| Compound | Space group | System | observed | Functional | Remark | Atomic volume [Å3/atom] |
|---|---|---|---|---|---|---|
| monoclinic Cu2HgGeTe4 | C2 | - | - | PET-MAD-S 1.6 (machine-learned potential) | - | 29 |
| orthorhombic ordered NbSn1.5Ge0.5 | Fdd2 | +2.4% uniaxial strain along [001] | - | PBEsol | - | 21 |
| rhombohedral Cu3Se2 | R32 | - | Cu3Se2 (P-421m): volume = 17.54 Å³/atom (diffraction) | PET-MAD-S 1.6 (machine-learned potential) | - | 17 |
| rhombohedral HfZr2Co9 | R-3m | - | - | PBEsol | - | 12 |
| monoclinic ordered NbSe0.5S0.5 | Cm | - | - | r2SCAN | - | 17 |
| Sn3Ge2Si | P3m1 | - | - | PET-OMAD-S (machine-learned potential) | - | 28 |
| TaAu5 | P4/mmm | - | - | PBEsol | - | 17 |
| La2Au6Tl | P-3m1 | - | - | PET-MAD-S 1.6 (machine-learned potential) | - | 23 |
| trigonal Ca3SeTe2 | P-3m1 | - | - | SevenNet-0 (machine-learned potential) | - | 31 |
| monoclinic Mo2As2P | Cm | - | - | PBEsol | - | 17 |
| tetragonal Ba2MgCd4Al3 | P-4m2 | - | - | PBEsol | - | 26 |
| rhombohedral Ga3Al5Sb7As | R3m | - | - | MACE-MPA-0 (machine-learned potential) | - | 29 |
| tetragonal AgCo2AlTe4 | I-42m | - | - | HSE06 | not the ground state; doubtful: it relaxed to a cell whose proportions differ from the given one's by over 8% | 26 |
| NaCdI3 | R-3 | - | - | LDA | - | 34 |
| orthorhombic TiSn3O8 | Immm | +1% biaxial strain in the (001) plane | - | r2SCAN | - | 12 |
| VTi2Si2C5 | P3m1 | -1.5% biaxial strain in the (11-20) plane | - | MACE-MPA-0 (machine-learned potential) | - | 12 |